Calculated properties

According to SCAN, the Zr-Cu-Al compound ZrCuAl₂ (#123) has a calculated Eg of 0.0 eV.

At the HSE level, alpha-AgGaO₂ (#166) ((0001)-plane biaxial strain: -1%) shows a calculated Eg of 2.0 eV. As measured, unstrained AgGaO2 (α, delafossite, R-3m) has a band gap of 2.38 eV.

According to GW (G0W0@r²SCAN), Be₂Al₂Si₂P₃N₃ (#1) has a calculated Eg of 1.9 eV.

According to evGW0@r²SCAN, LiO₂Cl (#63) (pressure: 3 GPa) has a calculated Eg of 6.5 eV.

At the GW (G0W0@r²SCAN) level, VCr3Se5S (P1) (remark: doubtful) shows a calculated Eg of 0.8 eV.

At the PBEsol+D3(BJ) level, zinc-blende CdTe (F-43m) shows a calculated Eg of 0.7 eV. In experiments on it, the band gap is 1.4 eV (298 K, direct).

At the HSE level, Ba3NiO4 (R-3c) shows a calculated Eg of 3.5 eV.

At the evGW0@PBEsol level, NaTlCdS₂ (sodium thallium cadmium sulfide) (#12) shows a calculated Eg of 2.0 eV.

At the DD-PBE0 level, Al₅PSb₄ (#82) ((001)-plane biaxial strain: -1.2%) shows a calculated Eg of 1.5 eV.

At the HSE level, K₂SrPb₂Se₄ (potassium strontium lead selenide) (#12) shows a calculated Eg of 1.7 eV.

At the DD-RSH-CAM level, InGaAlP₃ (indium gallium aluminum phosphide) (#156) ((0001)-plane biaxial strain: +1.5%) shows a calculated Eg of 1.8 eV.

At the r²SCAN+D3(BJ) level, the Ag-Zn-Ga compound AgZnGa₆ (#123) shows a calculated Eg of 0.0 eV.

According to HISS, the Ta-Mn-Ru compound TaMn₄Ru (#216) has a calculated Eg of 0.0 eV.

At the HSE level, PbSi₂CGe₂ (#44) (constrained to the SnSi₂CGe₂ lattice) shows a calculated Eg of 0.0 eV.

At the SOGGA level, CS₂ (#64) (pressure: 3 GPa) shows a calculated Eg of 2.5 eV.

At the TASK level, BaZnSbH (P3m1) shows a calculated Eg of 1.8 eV.

According to QSGW, Na2MgHgF6 (R3) has a calculated Eg of 8.5 eV.

At the DD-RSH-CAM level, MgY₄Se₇ (magnesium yttrium selenide) (#8) (uniaxial strain ε = +2% along [010]) shows a calculated Eg of 1.7 eV.

According to PBEsol+DMFT, TiO₂-II (#60) ((001)-plane biaxial strain: -0.5%) has a calculated Eg of 4.1 eV. In the lab, TiO2 (Pbcn) shows a band gap of 3.18 eV (powder, nanostructure, valence-loss EELS and UV-VIS diffuse reflectance).

At the HSE level, K₃Rh₃Te₅Se (#8) shows a calculated Eg of 1.1 eV.

At the MS-PBEl level, Ti₂TaSi₂ (titanium tantalum silicide) (#127) shows a calculated Eg of 0.0 eV.

At the HISS level, the Pd-Zn compound Pd₃Zn (#47) (constrained to the Rh₃Zn lattice) shows a calculated Eg of 0.0 eV.

At the r²SCANh level, RbCuS (rubidium copper sulfide) (#139) (input structure in space group I-4m2) shows a calculated Eg of 2.5 eV.

At the OFR2 level, PtAlGe (platinum aluminum germanide) (#216) shows a calculated Eg of 0.0 eV.

At the DD-r²SCANH level, Cs₂ScAlTe₄ (cesium scandium aluminum telluride) (#5) ((001)-plane biaxial strain: +3%, cell clamped out of plane) shows a calculated Eg of 3.7 eV.

At the HLE17 level, In2Ga2PAs3 (R3m) (at 4 GPa) shows a calculated Eg of 0.3 eV.

According to DD-RSH-CAM, RaB₂H₆ (#160) has a calculated Eg of 6.4 eV.

According to rev-vdW-DF2, gray Se (uniaxial strain ε = +3% along [0001]) has a calculated Eg of 0.2 eV. As measured, unstrained Se (hexagonal, P3121) has a band gap of 1.77 eV.

At the SOGGA11-X level, Al3BP4 (P63mc) shows a calculated Eg of 3.5 eV.

At the HSEsol level, BeHgSn₂As₄ (beryllium mercury tin arsenide) (#121) shows a calculated Eg of 0.5 eV.

According to r²SCAN+rVV10, La₂O₃ (lanthanum oxide) (#148) has a calculated Eg of 3.9 eV. In the lab, La2O3 (hexagonal, P-3m1) shows a band gap of 5.8 eV.

At the HSE level, wurtz-stannite Cu₂CdSiS₄ (uniaxial [010] strain of +1.5%, laterally clamped) shows a calculated Eg of 2.3 eV. Experiment gives unstrained Cu2CdSiS4 (orthorhombic, Pmn21) a band gap of 2.45 eV.